First-principles data

PBE+D3(BJ) predicts that a freestanding sheet of tin copper oxide (SnCuO2) (+1.2% in-plane uniaxial strain perpendicular to the shortest lattice vector) (remark: doubtful) has a work function of 5.09 eV.
PBEsol gives tantalum vanadium oxide (TaVO5) [#11] (pressurized to 1.5 GPa) a hole mass (harmonic mean over directions) of 2.551 m_e.
PET-OMat-S (machine-learned potential) predicts that cubic BaZrO3 has a volume of 15.2 Å³ per atom. Measurements on it find a volume of 14.73 Å³/atom (diffraction).
HSEsol predicts that nickel platinum fluoride (NiPtF6) [#148] has a largest spin moment on one atom of 1.756 μB.
PET-OMat-S (machine-learned potential) gives CuVSSe [#25] ((001) biaxial strain, ε = +0.5%) an energy relative to the unstrained cell of 0.175 meV/atom and a mean in-plane stress, positive in tension of 0.278 GPa.
PBE gives ordered Sc0.5Ga0.5N [#123] ((100) biaxial strain, ε = -0.5%) a volume of 10.7 Å³ per atom.
r2SCAN predicts that BaSrW2O6 [P4/mmm] has a density of states at the Fermi level of 0.314 states/eV per atom.
SevenNet-0 (machine-learned potential) predicts that tin tungsten oxide (SnWO5) [#6] (under uniaxial strain of -1.2% in the [100] direction) has an energy relative to the unstrained cell of 1.384 meV/atom and a uniaxial stress, positive in tension of -2.639 GPa.
r2SCAN predicts that ordered In0.5Ga1.5O3 [#148] (ordered R-3 structure with 12% unlike-atom pairs) has an energy relative to the R3 order of 2.897 meV/atom.
PBEsol+D3(BJ) predicts that zinc aluminum oxide (Zn2Al2O5) [#194] (pressurized to 4 GPa) has a volume of 9.9 Å³ per atom.
PBEsol predicts that Hf9W4S [P63/mmc] (+2% biaxial strain in the (0001) plane, other dimensions held) has a calculated band gap of 0.00 eV.
LDA gives rhodochrosite (MnCO3) [#167] ([0001], [11-20] shear strain component = +1.5%) (remark: not the ground state) a largest spin moment on one atom of 4.822 μB. In experiments on unstrained MnCO3 (calcite, R-3c), the ordered moment is 5 μB (for Mn).
GLLB-SC predicts that K2AgBi [Cmcm] (-0.75% uniaxial strain along [100]) has a hole mass (harmonic mean over directions) of 1.685 m_e.
GLLB-SC gives barium lead zirconium oxide (BaPbZr2O6) [#38] (-3% biaxial strain parallel to (100), zero out-of-plane strain) a mean electron effective mass of 0.77 electron masses.
PBEsol gives T′-La2CuO4 ([100], [001] shear strain component = +2.25%) an energy relative to the unstrained cell of 1.051 meV/atom and a shear stress of 1.067 GPa.
PBEsol predicts that sodium potassium bismuth fluoride (Na2KBiF6) [#225] has a formation energy of -2.37 eV per atom.
PBE predicts that gold gallium telluride (AuGaTe2) [#166] has a lattice constant a of 4.154 Å, a lattice constant c of 20.03 Å, a density of 8.683 g/cm³, a mean distance to the nearest neighbour of 2.916 Å, a shortest distance from Au to its first shell of neighbours of 2.910 Å and a longest distance from Au to its first shell of neighbours of 2.910 Å.
PET-OMat-S (machine-learned potential) predicts that Mn5B2Si [I4/mcm] has a formation energy of -0.46 eV per atom.
PET-MAD-S 1.6 (machine-learned potential) gives ordered Ge0.75Si0.25O2 [#148] (-3% biaxial strain parallel to (10-10), zero out-of-plane strain) an energy relative to the unstrained cell of 35.40 meV/atom and a mean in-plane stress, positive in tension of -24.61 GPa.
HSE06 predicts that ordered Mg0.25Zn0.75S0.75Te0.25 [#156] (under uniaxial strain of +3% in the [11-20] direction) has a calculated band gap of 1.24 eV.
LDA predicts that Ag2CrO4 [Cmcm] (remark: doubtful: it includes the strain energy of another functional's geometry) has a formation energy of -1.31 eV per atom. As measured, Ag2CrO4 (Pnma) has a formation enthalpy of -731.5 kJ/mol, or -1.083 eV/atom (298 K, Barin's thermochemical tables).
PBEsol+D3(BJ)-ATM predicts that ZrTiO4 [I-4m2] (+2% biaxial strain in the (001) plane, other dimensions held) has a hole mass (harmonic mean over directions) of 2.509 m_e, an energy relative to the unstrained cell of 14.09 meV/atom and a mean in-plane stress, positive in tension of 8.513 GPa.
PBEsol predicts that TaSiC2 [P63mc] (P3m1 order with 50% unlike pairs) has a density of 7.946 g/cm³ and a mean distance to the nearest neighbour of 1.956 Å.
revPBE gives In3Sn intermetallic [#65] a density of states within about 0.2 eV of the Fermi level of 0.463 states/eV per atom and a mean Fermi velocity of 9.716 10⁵ m/s.
PET-MAD-S 1.6 (machine-learned potential) gives yttrium thallium phosphide (Y3TlP4) [#221] a longitudinal speed of sound in a polycrystal of 4.955 km/s, a transverse speed of sound in a polycrystal of 2.766 km/s and an elastic Debye temperature of 321.1 K.
PET-OMat-S (machine-learned potential) gives TaSi2 [I4/mmm] (remark: without LO-TO splitting) a highest zone-center phonon frequency of 341 cm⁻¹.
PET-OMAD-S+D3(BJ) (machine-learned potential) predicts that ZrPtS4 [P2/m] (-1% uniaxial strain along [010]) has a volume of 18.3 Å³ per atom.
MS2 gives lithium silver antimonide (LiAg2Sb) [#225] a density of states within about 0.2 eV of the Fermi level of 0.111 states/eV per atom.
PBE+D3(BJ) predicts that TaW3S6Te2 [#187] ((0001) biaxial strain, ε = +3%) has an energy relative to the unstrained cell of 25.08 meV/atom and a mean in-plane stress, positive in tension of 6.786 GPa.
PBEsol gives AgPb intermetallic [#221] a density of states within about 0.2 eV of the Fermi level of 0.341 states/eV per atom, a mean Fermi velocity of 11.51 10⁵ m/s, a shear modulus (Hill average) of 8.24 GPa, a Young's modulus (Hill average) of 23.76 GPa, an elastic constant C11 of 71.25 GPa and an elastic constant C12 of 64.93 GPa.
GFN1-xTB (tight binding) gives SnSi5Ge6 [Pm] (-0.8% uniaxial strain along [100]) a hole mass (harmonic mean over directions) of 0.164 m_e, an energy relative to the unstrained cell of 0.450 meV/atom and a uniaxial stress, positive in tension of -0.751 GPa.
PBEsol predicts that a freestanding sheet of PtSSe (remark: doubtful) has an electron affinity of 4.78 eV.